Calculated properties

## AmCl3 (americium trichloride) (space group P63/m)
PBEsol+U results
calculated electronic band gap: 1.59 eV

## Cu1 Sc2 Y1, (110) thin film, approximately 8 Å thick, indexed in the ordered unit cell, with Li on the outermost Sc sites
r2SCAN results
average DOS within approximately ±0.2 eV of the Fermi level: 1.046 states/eV per atom

## Mo1 S1 Se1 (space group Pnnm), isolated sheet, 2-layer slab
HSE06+D3 results
calculated electronic band gap: 1.93 eV
experiment: Mo1 S1 Se1 (P3m1): band gap 1.96 eV (film, 1 layer, 13 K, scanning tunnelling spectroscopy)

## cubic perovskite TlMnCl3 (space group Pm-3m)
LDA results
calculated maximum bandgap in the neighbourhood of the Fermi energy: 2.149 eV
calculated energy of the lowest unoccupied state relative to the highest occupied state: 2.149 eV

## Al1 In2 (space group C2/c)
PBEsol+D3(BJ) results
average DOS within approximately ±0.2 eV of the Fermi level: 0.437 states/eV per atom

## Nb2Te3 (space group P21/m), (110) surface, 9.5 Å film
HISS results
calculated E_g^dir: 0.733 eV

## Nb6MoRu (space group I4/mmm)
PBEsol results
average DOS within approximately ±0.4 eV of the Fermi level: 0.712 states/eV per atom

## Ag2 Ba1 Bi2 (space group P4/nmm), (100) surface plane, slab thickness = 7.4 Å
HSE12s results
remark: doubtful: it includes the strain energy of another functional's geometry
surface energy per unit area: 0.55 J m-2

## Ag1 Au1 Ni2 Sn4 (space group C2/m), (010) surface plane, slab thickness = 4.1 Å
HSE06 results
calculated electronic band gap: 0.00 eV

## B1 Ni6 Sn2 (space group Fm-3m), (111) surface plane, slab thickness = 17.4 Å
PBEsol+DMFT results
max. long-lived d moment (PM state): 0.089 μ_B
max. d-shell μ_inst: 1.010 μ_B
quasi-particle mass in units of the bare band mass: 1.348

## Al4 Cu1 Pd2 (space group P4/mmm), tin substitutional on aluminum, 1 in every 16 substituted
PET-OMAD-S (machine-learned potential) results
substitutional energy: 0.79 eV

## 8H-CdI2 (space group P3m1), Te substituting for I (site 2 of 8), 1 in 24
DD-RSH-CAM results
calculated maximum bandgap in the neighbourhood of the Fermi energy: 1.811 eV
calculated energy of the lowest unoccupied state relative to the highest occupied state: 1.515 eV
total spin moment m_s of the cell: 1 μ_B
maximum atom-resolved spin moment: 0.517 μ_B
experiment: undoped CdI2 (phase not stated): band gap 3.5 eV

## Co2 Cu1 Hf3 (space group P4/mmm)
v2-sregTM results
average DOS within approximately ±0.2 eV of the Fermi level: 0.863 states/eV per atom

## scheelite-type YVO4 (space group I41/a), neutral O interstitial, 24-atom cell, from the pure elements
HSE06 results
remark: doubtful: it includes the strain energy of another functional's geometry
energy of formation: 2.09 eV

## Ca1 P1 S3 (space group R-3), isolated sheet, 4-layer slab
r2SCAN+D4 results
hole effective mass (harmonic mean over directions): 2.170 m_e

## Bi2 Pb2 S5 (space group P-3m1), isolated sheet, layer count 1
HSE06 results
calculated E_g^dir: 1.421 eV

## Zr2N2Te (space group P-3m1), Ta substituting for Zr, 1 in 12
r2SCAN+SOC results
remark: doubtful: it includes the strain energy of another functional's geometry
substitutional energy: 2.00 eV

## FeRh4Co (space group Pmmm), neutral Co-on-Fe antisite, 48-atom cell
r2SCAN results
average outward displacement of the defect's nearest neighbors: -0.001 Å
maximum atomic displacement in the host lattice: 0.012 Å

## Br2 Ca1 Hg1 (space group R-3m), (11-20) surface plane, slab thickness = 10.4 Å
PBEsol results
mean NN distance: 2.890 Å
film thickness (nucleus to nucleus): 8.552 Å
smallest interatomic separation: 2.723 Å

## Fr1 Li1 Po1 (space group P4/nmm), (100) surface plane, slab thickness = 10.3 Å
HSE06 results
calculated E_g^dir: 1.912 eV

## O8 Ti3 V1 (space group P2/m), nitrogen substitutional on oxygen (site 4 of 4), 1 in every 32 substituted
M06-SX results
calculated maximum bandgap in the neighbourhood of the Fermi energy: 3.182 eV
calculated energy of the lowest unoccupied state relative to the highest occupied state: 3.182 eV
total spin moment m_s of the cell: 3 μ_B
maximum atom-resolved spin moment: 1.046 μ_B

## cubic BaFeO3, chlorine substitutional on oxygen, 1 in every 24 substituted
r2SCAN+rVV10 results
remark: doubtful: it includes the strain energy of another functional's geometry
substitutional energy: 0.96 eV

## Sc3RhGaAl2Sn2 (space group Amm2)
r2SCAN+rVV10 results
average DOS within approximately ±0.2 eV of the Fermi level: 0.311 states/eV per atom

## Br2 Cl4 Pt1 Tl2 (space group I4/mmm)
PBEsol results
hole effective mass (harmonic mean over directions): 1.008 m_e

## Al6 As2 P3 Sb1 (space group Pm), lead substitutional on aluminum (site 6 of 6), 1 in every 12 substituted
PBEsol+D3(BJ) results
remark: doubtful
total spin moment m_s of the cell: 0.333 μ_B
maximum atom-resolved spin moment: 0.066 μ_B

## Au1 Mn2 N1 (space group R-3m), (11-20) surface plane, slab thickness = 7.2 Å
HSE06 results
remark: doubtful: it includes the strain energy of another functional's geometry
surface energy per unit area: 1.09 J m-2

## Al3 Co2 Hf3 Rh1 (space group P-62m), (10-10) surface plane, slab thickness = 17.8 Å
MGGAC results
E_vac − E_F: 4.14 eV

## Ga3BNAs3 (space group Cm), (010) surface, 9.1 Å film
mBEEF results
electron affinity: 4.38 eV

## L12 AuAg3 (space group Pm-3m)
HISS results
average DOS within approximately ±0.4 eV of the Fermi level: 0.234 states/eV per atom

## I1 S2 Sb1 Sr1 (space group P21/m)
HSE06 results
calculated electronic band gap: 2.53 eV

## C2 N2 Ti5 V3 (space group Cm), (010) surface plane, slab thickness = 6.8 Å
SOGGA results
average DOS within approximately ±0.2 eV of the Fermi level: 0.809 states/eV per atom
spin polarization P close to the Fermi level: 6.14 %

## As1 Ga1 In1 P1 (space group P-4m2), selenium substitutional on phosphorus (next to 4 In), 1 in every 8 substituted
r2SCAN results
a: 4.109 Å
lattice constant c: 11.67 Å
average nearest-neighbor distance at the 4-coordinate dopant site: 2.714 Å
relative change in volume per atom: 1.833 %